{"formula": "Cu3Au-type PtNi3", "xc": "DFT (LDA)", "cell volume per atom [Å3/atom]": 11.3}
{"formula": "ZrSe2", "sg": "R3m", "xc": "optB88-vdW", "cell volume per atom [Å3/atom]": 25.9}
{"formula": "Rb2Pt3S4", "sg": "Fmmm, No. 69", "lab value": "volume = 25.59 Å³/atom (diffraction)", "xc": "optB88-vdW", "cell volume per atom [Å3/atom]": 24.7}
{"formula": "Hf2Zr2C2SeS", "sg": "P-6m2, No. 187", "case": "superlattice with a 1 + 1 repeat", "xc": "DFT-r2SCAN", "cell volume per atom [Å3/atom]": 15.7}
{"formula": "HoOH", "sg": "F-43m", "xc": "SOGGA11", "remark": "doubtful: the cell isn't fully relaxed", "cell volume per atom [Å3/atom]": 12.3}
{"formula": "Cr3Sn", "sg": "P6_3/mmc, No. 194", "xc": "DFT-PBEsol", "cell volume per atom [Å3/atom]": 13.8}
{"formula": "SrCaMgH6", "sg": "P-3m1, No. 164", "case": "superlattice with a 2 + 2 repeat", "xc": "PET-OMat-S (machine-learned potential)", "cell volume per atom [Å3/atom]": 11.3}
{"formula": "TaAsP", "sg": "Cm", "xc": "HISS", "cell volume per atom [Å3/atom]": 16.6}
{"formula": "Sr2LiAgIn4Sn2", "sg": "Amm2, No. 38", "case": "superlattice with a 1 + 1 repeat", "xc": "r2SCAN+SOC", "cell volume per atom [Å3/atom]": 26.8}
{"formula": "LaCoBi2", "sg": "P4/nmm, No. 129", "xc": "MACE-MPA-0 (machine-learned potential)", "cell volume per atom [Å3/atom]": 26.3}
{"formula": "Cu2InGaO4", "sg": "R-3m, No. 166", "case": "superlattice with a 1 + 1 repeat", "xc": "SevenNet-0 (machine-learned potential)", "cell volume per atom [Å3/atom]": 12.8}
{"formula": "Ba2Sr2SbBiO", "sg": "Cm, No. 8", "case": "superlattice with a 2 + 2 repeat", "xc": "MACE-MPA-0 (machine-learned potential)", "cell volume per atom [Å3/atom]": 35.0}